trigonal Hf2Zr3TaN6 (P3m1, no. 156), -3% biaxial strain in the (0001) plane by GGA-PBE => calculated energy gap 0.00 eV
hexagonal WMoS2Te2 (P-6m2, no. 187), +1.6% biaxial strain in the (10-10) plane by HSE (remark: doubtful: the step to a band edge, which was taken from another method's bands, may not hold here) => calculated energy gap 0.00 eV
ZnSnO3 (R32), -1.2% biaxial strain in the (0001) plane by PBEsol+D3(BJ) => calculated energy gap 0.87 eV; vs expt.: unstrained ZnSnO3 (R-3): band gap 3.7 eV (powder, optical absorption)
orthorhombic CaZn2NSb (Pmmm, no. 47), at 4.5 GPa by GGA-PBE => calculated energy gap 0.00 eV
tetragonal Cu2AsCl (P4mm, no. 99) by rev-vdW-DF2 => calculated energy gap 0.00 eV
Ni2PdIn3 (Cmmm), at 12 GPa by GGA-PBEsol => calculated energy gap 0.00 eV
rhombohedral Pb3CdSSe3 (R3m, no. 160), -2% biaxial strain in the (0001) plane by HSE => calculated energy gap 0.71 eV
2H-silicon carbide, started as wurtzite by HSE => calculated energy gap 3.23 eV; vs expt.: band gap 3.2 eV (2H)
orthorhombic BaCaTi2O6 (Imm2, no. 44) by GGA-PBEsol => calculated energy gap 2.27 eV
cubic cesium aluminate (CsAlO2) (Fd-3m, no. 227) by RPBE => calculated energy gap 4.71 eV
trigonal WMoS2Se2 (P3m1, no. 156), -1% biaxial strain in the (0001) plane by optB88-vdW => calculated energy gap 0.74 eV; vs expt.: WMoS2Se2 (alloy, P63/mmc): optical gap 1.74 eV (nanostructure, UV-Vis absorbance)
trigonal Mo2SSe3 (P3m1, no. 156), -0.75% biaxial strain in the (0001) plane by HSE06@PBE => calculated energy gap 1.12 eV